formula; symmetry; case; method; remark; calculated band gap [eV]; measured
Bi4Sb2S9; -; sheet; DFT-PBE; -; 0.74; -
wurtzite GaP; P6_3mc, #186; -; DFT-HSE06; -; 1.99; GaP (P63mc): band gap = 2.19 eV (nanostructure, film, 10 K, photoluminescence excitation)
cubic BAs; F-43m, #216; -; PBE0@PBE; -; 2.49; band gap = 1.82 eV (zincblende)
SnCdSSe; R3m; -; rSCAN; -; 0.29; -
Ca2ZrPbO6; P4/mmm, #123; -; DFT-r2SCAN; -; 2.79; -
Sc2In; P6_3/mmc, #194; +1% (11-20) biaxial strain; DFT-PBEsol; -; 0.00; -
Ag5InSn2; Pmm2; -; SCAN; -; 0.00; -
Sn3PtSe8; C2/m, #12; -; DFT-HSE06; doubtful: the step to a band edge, which was taken from another method's bands, may not hold here; 0.59; -
ordered Ge0.5Sn0.5S2; -; two-dimensional (2D) nanosheet; HSE06+D3(BJ); -; 1.87; -
SnF2Br2; Cmmm, #65; (010) biaxial strain, ε_∥ = +2.4%, ε_⊥ = 0; DFT (LDA); -; 1.09; -
InGa3Al2N6; P3m1; -1.5% biaxial strain in the (0001) plane; HSE06@PBE; -; 2.13; -
ordered SnS1.75Se0.25; P3m1, #156; -1.2% (0001) biaxial strain; DFT (LDA); -; 0.50; -
inverse spinel MgGa2O4; Imma, #74; -; PBEsol+D3; -; 2.29; -
D03 Fe3Ga; -; AFM, alternating (110) planes; vdW-DF-cx; -; 0.00; -
Au2AgSn; Amm2, #38; +3% [001] uniaxial strain; DFT-PBEsol; -; 0.00; -
PtCuSn2; Pnnm, #58; +3% (001) biaxial strain; DFT-PBE; -; 0.00; -
Sc2InN3; C2/m, #12; C2/m-type order, 44% pairs of dissimilar atoms; DFT-PBEsol; -; 1.14; -
VSi; Pnma, #62; -; PBE+D2; -; 0.00; -
GaAl4BN6; P3m1, #156; -; DFT-PBEsol; -; 3.50; -
SbI3; P-31m, #162; -; DFT-HSE06; -; 2.29; SbI3 (R-3): band gap = 2.2 eV
ordered Mo0.5W0.5S2; -; two-dimensional (2D) nanosheet, uniaxial strain of +4.5% in the sheet plane, transverse to the shortest primitive vector; HSEsol; -; 1.88; -
PdCoSi; Pm, #6; -; DFT-PBE; -; 0.00; -
FeSi-type CoSi; -; -4.5% [110] uniaxial strain, lateral dimensions fixed; DFT-PBE; -; 0.00; -
orthorhombic GeS; Pnma, #62; -; HSE06@PBE; -; 1.62; band gap = 1.65 eV